Calculated properties

With DFT (PBEsol), we obtain for Ba2Pd2SeS3 (C2) an energy relative to the Pm order of -1.919 meV/atom.
With PBEsol+DMFT, we obtain for tetragonal FeRh2Al (P4/mmm) (lattice parameters set to FeRh2In values) a largest lasting moment of a d shell in the paramagnet of 3.079 μB and a largest instantaneous moment of a d shell of 3.188 μB.
In experiments on ZnGeP2 (I-42d), the smallest direct gap is 2.34 eV (300 K, reflectance spectra). With PBEsol+U, we obtain for chalcopyrite zinc germanium phosphide a calculated smallest direct gap of 1.343 eV.
Calculations on tetragonal carbon dioxide (P42/mnm) (under 2 GPa pressure) with sX-LDA yield a calculated band gap of 7.99 eV.
With r2SCAN meta-GGA, we obtain for tetragonal Ta3V3In2 (I4mm) a density of states within about 0.2 eV of the Fermi level of 0.659 states/eV per atom, a shear modulus (Hill average) of 79.93 GPa, a Young's modulus (Hill average) of 204.7 GPa, an elastic constant C11 of 280.8 GPa, an elastic constant C12 of 91.32 GPa and an elastic constant C13 of 108.5 GPa.
With EAM (force field), we obtain for monoclinic Fe2Pd5 (C2/c) (uniaxial strain ∥ [010]: -1.6%) an energy relative to the unstrained cell of 1.815 meV/atom and a uniaxial stress, positive in tension of -2.605 GPa.
Calculations on monoclinic BaGeAs2O8 (C2/m) with DFT (PBEsol) yield a volume of 14.1 Å³ per atom.
Experiment gives C14H8Se2 (P21/c) a volume of 12.07 Å³/atom (298 K, diffraction). With r2SCAN+D3(BJ), we obtain for C14H8Se2 (P21/c) a volume of 11.5 Å³ per atom.
Calculations on tetragonal Zr4RhCo (I422) with PET-OMat-S (machine-learned potential) yield a shear modulus (Hill average) of 10.75 GPa, a Young's modulus (Hill average) of 31.25 GPa, an elastic constant C11 of 142.8 GPa, an elastic constant C12 of 127.0 GPa, an elastic constant C13 of 96.02 GPa and an elastic constant C33 of 114.8 GPa.
Calculations on Al4SnGeTe2 (I-4) with DFT (PBEsol) yield a volume of 28.3 Å³ per atom.
With HSE06 hybrid DFT, we obtain for Pb4Sn3S6Se (Cm) (-1% uniaxial strain along [010]) a calculated band gap of 0.41 eV.
Calculations on tetragonal InPd6Te (P4/mmm) (under uniaxial strain of +2% in the [110] direction, other dimensions fixed) with optB88-vdW yield a density of states within about 0.2 eV of the Fermi level of 0.634 states/eV per atom, an energy relative to the unstrained cell of 3.778 meV/atom and a uniaxial stress, positive in tension of 3.407 GPa.